Calculated properties

According to DFT-r2SCAN, Ru2MnHf (space group P4/mmm) (remark: without LO-TO splitting) has a top zone-centre optical mode of 237 cm-1. At the DFT-r2SCAN level, SnGe (space group P3m1) (remark: without LO-TO splitting) shows a top zone-centre optical mode of 254 cm-1. According to GFN1-xTB (tight binding), PbAg2Br4 (space group C2/m) (+1.5% biaxial strain in the (010) plane) (remark: doubtful: it relaxed to a cell whose proportions differ from the given one's by over 8%; without LO-TO splitting) has a top zone-centre optical mode of 176 cm-1. At the DFT-PBEsol level, In5P3AsSb (space group Cm) (+0.75% biaxial strain in the (001) plane) (remark: without LO-TO splitting) shows a top zone-centre optical mode of 316 cm-1. At the HISS level, Ag5Eu (space group F-43m) (remark: without LO-TO splitting) shows a top zone-centre optical mode of 208 cm-1. According to DFT-PBEsol, Al2AsSb (space group P-4m2) (-1.2% biaxial strain in the (001) plane) (remark: without LO-TO splitting) has a top zone-centre optical mode of 362 cm-1. At the DFT-r2SCAN level, ScInAl2N4 (space group R-3m) (at 2.5 GPa) (remark: without LO-TO splitting) shows a top zone-centre optical mode of 753 cm-1. At the PET-OMat-S (machine-learned potential) level, Zr2AuP (space group Amm2) (remark: without LO-TO splitting) shows a top zone-centre optical mode of 289 cm-1. At the DFT-r2SCAN level, Zn3MgCd2O6 (space group P1) (remark: without LO-TO splitting) shows a top zone-centre optical mode of 552 cm-1. According to vdW-DF3-opt1, AgZn5 (space group P4/mmm) (remark: without LO-TO splitting) has a top zone-centre optical mode of 180 cm-1. At the DFT-r2SCAN level, BeHgMgS3 (space group Imm2) (-4.5% biaxial strain in the (001) plane, other dimensions held) (remark: without LO-TO splitting) shows a top zone-centre optical mode of 588 cm-1. At the DFT-r2SCAN level, Mg2SnLi2Te4 (space group C2/m) (remark: without LO-TO splitting) shows a top zone-centre optical mode of 305 cm-1. According to PET-MAD-S 1.6 (machine-learned potential), Cu2SiS2Se (space group Imm2) (remark: without LO-TO splitting) has a top zone-centre optical mode of 523 cm-1. At the MACE-MPA-0 (machine-learned potential) level, Cu3Au-type Ir3Zr (remark: without LO-TO splitting) shows a top zone-centre optical mode of 192 cm-1. Experiment gives unstrained Cu2ZnSnS4 (I-4) a highest zone-centre phonon of 352 cm⁻¹ (single crystal, polarised Raman scattering). At the DFT-r2SCAN level, Cu2ZnSnS4 (space group P-42m) (-3.6% biaxial strain in the (001) plane, other dimensions held) (remark: without LO-TO splitting) shows a top zone-centre optical mode of 366 cm-1. At the DFT (LDA) level, CaBaS2 (space group P63/mmc) (remark: without LO-TO splitting) shows a top zone-centre optical mode of 319 cm-1.